Simulation summary

Experimentally, unstrained Ba2In2O5 (Ima2) has a volume of 16.97 Å³/atom (diffraction).
Task: estimate the MACE-MPA-0 (machine-learned potential) result for barium indate in Ima2 (+1% biaxial strain in the (001) plane).
Answer: V/N 18 Å^3/atom

Q: What does GAM give for InGa3AlSb5 in R3m (-2% biaxial strain in the (0001) plane)?
A: The V/N is 32 Å^3/atom.

Q: What does DFT-r2SCAN give for MnAgO$_{2}$ in P2/c (remark: doubtful)?
A: The V/N is 12 Å^3/atom.

Q: What does DFT-r2SCAN give for RbK4AuSb2 in R-3m?
A: The V/N is 37 Å^3/atom.

Task: estimate the DFT-r2SCAN result for AgRb$_{2}$CsF$_{4}$ in Imm2.
Answer: V/N 22 Å^3/atom

Q: What does SevenNet-l3i5 (machine-learned potential) give for Co$_{3}$SrO$_{4}$ in P4/mmm?
A: The V/N is 14 Å^3/atom.

Q: What does r2SCAN+rVV10 give for Sn$_{4}$Cu$_{2}$Fe in I4/mmm?
A: The V/N is 18 Å^3/atom.

Q: What does vdW-DF2 give for Au$_{3}$Cr in Pm$\bar{3}$m?
A: The V/N is 20 Å^3/atom.

Task: estimate the DFT-PBEsol result for BaPt2As in I-42d (-3% uniaxial strain along [110]).
Answer: V/N 27 Å^3/atom

Task: estimate the DFT-HSE06 result for Sr2SiO4 in I4/mmm.
Answer: V/N 12 Å^3/atom

Q: What does mBEEF give for PtSnO$_{4}$ in Cmmm?
A: The V/N is 12 Å^3/atom.

Task: estimate the PBE0 result for Ga$_{2}$ZnTe$_{2}$Se$_{2}$ in C2.
Answer: V/N 28 Å^3/atom

Task: estimate the SevenNet-0 (machine-learned potential) result for thorium nitride fluoride in R$\bar{3}$m (+1.5% biaxial strain in the (0001) plane).
Answer: V/N 16 Å^3/atom

Measurements on unstrained GaAs (F-43m) find a volume of 22.59 Å³/atom (diffraction).
Q: What does Tersoff (force field) give for gallium(III) arsenide in P4$_{2}$/mnm (+1.2% biaxial strain in the (001) plane)?
A: The V/N is 24 Å^3/atom.

Task: estimate the DFT (LDA) result for Sn7C in Pm.
Answer: V/N 28 Å^3/atom

Task: estimate the HSE06+D3 result for SbGaSSe$_{2}$ in R3m.
Answer: V/N 26 Å^3/atom

Task: estimate the PET-MAD-S 1.6 (machine-learned potential) result for ordered Cs$_{0.5}$Na$_{2.5}$Bi in P3m1.
Answer: V/N 37 Å^3/atom

As measured, KZnF3 (Pm-3m) at ambient pressure has a volume of 13.29 Å³/atom (diffraction).
Task: estimate the DFT-PBEsol result for cubic perovskite potassium trifluorozincate (at 5 GPa).
Answer: V/N 13 Å^3/atom

Task: estimate the PET-OMAD-S (machine-learned potential) result for ordered In$_{0.4}$Ga$_{0.4}$Al$_{0.2}$Sb in Imm2.
Answer: V/N 31 Å^3/atom

Task: estimate the DFT-r2SCAN result for Ir$_{6}$WZr in P$\bar{6}$m2.
Answer: V/N 15 Å^3/atom

Task: estimate the DFT-PBEsol result for Hg$_{7}$S$_{5}$Te$_{2}$ in R3m.
Answer: V/N 28 Å^3/atom

Q: What does rigid-ion Morse (force field) give for SnSc$_{2}$O$_{5}$ in Cmc2$_{1}$?
A: The V/N is 12 Å^3/atom.

Q: What does rev-vdW-DF2 give for TaWInC in P-6m2?
A: The V/N is 15 Å^3/atom.

Task: estimate the r2SCAN+D3(BJ)-ATM result for AuTi$_{3}$N in Pm$\bar{3}$m (+2% biaxial strain in the (001) plane).
Answer: V/N 14 Å^3/atom